First-principles data

* V₅Pd (Cmmm), with the lattice vectors of Nb₅Pd: DFT (PBEsol) net magnetic moment 0.2 μB/atom
* Ca₂Co₃Au (R3̄m), +2% biaxial strain parallel to (101̄0), zero out-of-plane strain: DFT-LDA net magnetic moment 0.6 μB/atom
* FeCoNi₂ (P4/mmm): PBEsol+SOC net magnetic moment 1.4 μB/atom
* CoPdNi₄ (P3m1), [112̄0] axis strained uniaxially by +1.2%: DFT-LDA net magnetic moment 0.7 μB/atom
* L12 FePd₃ (Pm3̄m), +4.5% biaxial strain parallel to (110), zero out-of-plane strain: WC net magnetic moment 1.1 μB/atom; vs experiment: unstrained FePd3 (Pm-3m): saturation moment per atom = 1.09 μB (experimental moment per formula unit)
* CoRh (Amm2), with the lattice vectors of FeCo: DFT (PBEsol) (remark: doubtful) net magnetic moment 0.4 μB/atom
* MnCd₃Se₄ (P4̄2m): DFT (PBEsol) net magnetic moment 0.0 μB/atom
* D03 Fe₃Ga, strained +4.5% in shear between [001] and [110]: DFT (r2SCAN) net magnetic moment 1.9 μB/atom
* TiV2Co6Sn3 (Immm): r2SCAN+rVV10 net magnetic moment 0.7 μB/atom
* CrGe (P213): HISS net magnetic moment 1.9 μB/atom
* V2Co3 (I4/mmm), at 16 GPa: PBEsol+SOC net magnetic moment 0.4 μB/atom
* ordered Mg₀.₅Cd₀.₅Mn₂Te₃ (P3m1): HSEsol (remark: not the ground state) net magnetic moment 1.7 μB/atom
* MnTa2O6 (C2/m), on the lattice of MnV2O6: DFT (r2SCAN) net magnetic moment 0.6 μB/atom
* CoSc₃N (Pm3̄m): DFT (PBEsol) net magnetic moment 0.1 μB/atom
* D022 VPd₃ (I4/mmm), (001) in-plane biaxial strain of -2%: DFT (r2SCAN) net magnetic moment 0.3 μB/atom
* TiNiCo4 (F-43m): optB88-vdW net magnetic moment 0.9 μB/atom